According to r2SCAN+U, CrO2 (Pnma) has a formation energy of -2.0 eV per atom. Measurements on CrO2 (P42/mnm) find a formation enthalpy of -581.2 kJ/mol.
At the r2SCAN level, Hg5NdAs2 (P4/nmm, #129) (nonmagnetic calculation) shows a density of 10.82 g/cm³ and a states at Fermi level of 0.302 per eV per atom.
At the r2SCAN level, Ni2Na3O5 (C2/m, #12) shows a volume of 10 Å³ per atom.
According to r2SCAN+U, VNbCl6 (R-3, #148) has a formation energy of -1.5 eV per atom.
According to r2SCAN+rVV10, CdCl2 (P63mc, #186) has a volume of 25 Å³ per atom. When CdCl2 (R-3m) is measured, the volume is 24.94 Å³/atom (diffraction).
According to r2SCAN, TiFe2CuS4 (P-42c, #112) has a formation energy of -0.8 eV per atom.
At the PBEsol level, Ta2EuRbO7 (P4/mmm, #123) shows an energy to lift an f electron into the empty bands, in the Hubbard-I limit of 9.0 eV.
At the HSE06 level, Zn2BiKTe4 (P-3m1, #164) shows a magnetic moment of 0.0 μB per atom.
According to the RPA on formation and cohesion (on PBEsol's orbitals), ZrGa2-type Al2Ti has a cohesive energy by the RPA of 4.02 eV per atom.
According to r2SCAN, AlTlO2 (R32, #155) has a density of 7.36 g/cm³, an energy above competing phases of -13 meV/atom and a cohesive energy of 5.17 eV/atom.
According to r2SCAN+U, MnSrO3 (Pm-3m, #221) has a largest atomic moment of 2.51 μB, a magnetisation of 0.00 T and a lead of parallel spins over the best other order of -75 meV per magnetic atom. In the lab, MnSrO3 (Pm-3m) shows an ordered moment of 2.6 μB (cubic perovskite, for Mn).
At the r2SCAN level, Pt4Fe2Mn2B (P4/mmm, #123) shows a calculated band gap of 0.0 eV.